{"formula": "wurtzite-derived Mg2PN3", "xc": "PBEsol", "shear modulus (Hill average) [GPa]": 87.39, "Young's modulus (Hill average) [GPa]": 221.1, "Poisson's ratio (Hill average)": 0.265, "longitudinal speed of sound in a polycrystal [km/s]": 9.369, "transverse speed of sound in a polycrystal [km/s]": 5.297, "elastic Debye temperature [K]": 793.4}
{"formula": "Ge5SnS4Se2", "sg": "P-3m1", "xc": "PBEsol", "shear modulus (Hill average) [GPa]": 47.48, "Young's modulus (Hill average) [GPa]": 115.5, "elastic constant C11 [GPa]": 126.7, "elastic constant C12 [GPa]": 28.26, "elastic constant C13 [GPa]": 47.81, "elastic constant C33 [GPa]": 110.3}
{"formula": "ZnBeSe2", "sg": "Pmc21", "xc": "PBEsol", "volume [Å³ per atom]": 19.5}
{"formula": "ZnAgZr2", "sg": "P4/mmm", "xc": "PBEsol", "remark": "without LO-TO splitting", "highest zone-center phonon [cm⁻¹]": 189}
{"formula": "BaTeWO6", "sg": "P3", "xc": "HSE06+BSE", "binding energy of the lowest direct exciton [eV]": 1.162, "energy of the lowest bright exciton [eV]": 3.517, "refractive index at 589 nm with excitons": 2.248}
{"formula": "PbAg2SiS3Se", "sg": "P1", "xc": "optPBE-vdW", "formation energy [eV per atom]": -0.48}
{"formula": "Co4Y4Si3Ge", "sg": "I4mm", "xc": "PET-OMat-S (machine-learned potential)", "transverse speed of sound in a polycrystal [km/s]": 3.037, "elastic Debye temperature [K]": 385.6}
{"formula": "HfZrN2O", "sg": "I4mm", "case": "+1% uniaxial strain along [110]", "xc": "PBEsol on HSE06 bands+SOC", "electron mobility at 300 K (mean over directions) [cm²/(V s)]": 183.7, "electron mobility at 300 K (along the stress) [cm²/(V s)]": 270.9, "electron mobility at 300 K (across the stress, on average) [cm²/(V s)]": 140.1}
{"formula": "PdRbCsH2", "sg": "R3m", "xc": "N12", "volume [Å³ per atom]": 31.1}
{"formula": "Ru2IrCuAl2", "sg": "F222", "xc": "PET-OMAD-S (machine-learned potential)", "volume [Å³ per atom]": 14.0}
{"formula": "Al2SrSe4", "sg": "I422", "xc": "PBEsol", "static dielectric constant": 10.5}
{"formula": "HgCd4S4Se", "sg": "R3m", "xc": "r2SCAN", "remark": "without LO-TO splitting", "highest zone-center phonon [cm⁻¹]": 292}
{"formula": "Mo2RhNi", "sg": "Pmmm", "xc": "HSE06", "formation energy [eV per atom]": -0.04}
{"formula": "SnPb2Br6", "sg": "R-3m", "xc": "rVV10", "lowest optical phonon at the zone centre (negative if imaginary) [cm⁻¹]": 17.06}
{"formula": "Li2BiSbTe4", "sg": "P2/m", "xc": "r2SCAN+D3(BJ)", "hole mass (harmonic mean over directions) [m_e]": 0.715}
{"formula": "ThLi2Rb2O4", "sg": "C2/m", "xc": "DD-r2SCANH", "theoretical smallest direct gap [eV]": 5.889}
{"formula": "LiCsTeO4", "sg": "F-43m", "xc": "r2SCAN+D4", "lowest optical phonon at the zone centre (negative if imaginary) [cm⁻¹]": -102.5, "mean electronic relative permittivity": 2.379, "long-wavelength refractive index (mean over directions)": 1.542, "birefringence (extraordinary less ordinary index)": 0.000}
{"formula": "GdVO4", "sg": "P4/nbm", "case": "-1% uniaxial strain along [110]", "xc": "r2SCAN", "magnetic moment [μB per atom]": 1.17}
{"formula": "LiInC", "sg": "F-43m", "xc": "r2SCAN", "electron effective mass [electron masses]": 0.04}
{"formula": "CaPt3B", "sg": "P4mm", "xc": "r2SCAN", "remark": "without LO-TO splitting", "highest zone-center phonon [cm⁻¹]": 609}
{"formula": "PbCl2", "sg": "P21/m", "case": "+1% biaxial strain parallel to (100)", "experiment": "unstrained PbCl2 (Pnma): volume = 25.91 Å³/atom (diffraction)", "xc": "vdW-DF2", "volume [Å³ per atom]": 32.4}
{"formula": "ScTaN2", "sg": "P63/mmc", "xc": "r2SCAN+SOC", "volume [Å³ per atom]": 10.7}
{"formula": "TlKGeCl6", "sg": "F-43m", "xc": "LDA+SOC", "formation energy [eV per atom]": -1.32}
{"formula": "GaIn3BAs5", "sg": "Cm", "xc": "MACE-MPA-0 (machine-learned potential)", "volume [Å³ per atom]": 25.0}
{"formula": "Y2O2Te", "sg": "I4/mmm", "case": "ε_[100] = +0.8%, uniaxial", "xc": "LDA", "volume [Å³ per atom]": 18.2}
{"formula": "Ga4Pt3Ba", "sg": "P4/mmm", "xc": "PET-OMAD-S (machine-learned potential)", "volume [Å³ per atom]": 19.5}
{"formula": "Rh4NbSc", "sg": "F-43m", "xc": "PET-OMat-S (machine-learned potential)", "formation energy [eV per atom]": -0.41}
{"formula": "ZrSi3C4", "sg": "P-4m2", "xc": "SevenNet-0 (machine-learned potential)", "remark": "doubtful: the cell is unstable against strain in DFT", "shear modulus (Hill average) [GPa]": 67.27, "Young's modulus (Hill average) [GPa]": 181.1, "elastic constant C11 [GPa]": 346.6, "elastic constant C12 [GPa]": 68.43, "elastic constant C13 [GPa]": 161.9, "elastic constant C33 [GPa]": 285.2}
{"formula": "PbIrNb", "sg": "F-43m", "xc": "optB88-vdW", "hole mass (harmonic mean over directions) [m_e]": 0.358, "shear modulus (Hill average) [GPa]": 52.86, "Young's modulus (Hill average) [GPa]": 142.3, "elastic constant C11 [GPa]": 232.3, "elastic constant C12 [GPa]": 114.8}
{"formula": "PdTiGe", "sg": "P-62m", "case": "+3.6% biaxial strain parallel to (0001)", "xc": "r2SCAN", "strain normal to the (0001) plane [%]": -4.979}
{"formula": "AuLaTe", "sg": "P4/nmm", "xc": "HSE06", "volume [Å³ per atom]": 29.1}
{"formula": "Al2Ni", "sg": "Fm-3m", "xc": "r2SCAN+rVV10", "volume [Å³ per atom]": 14.9}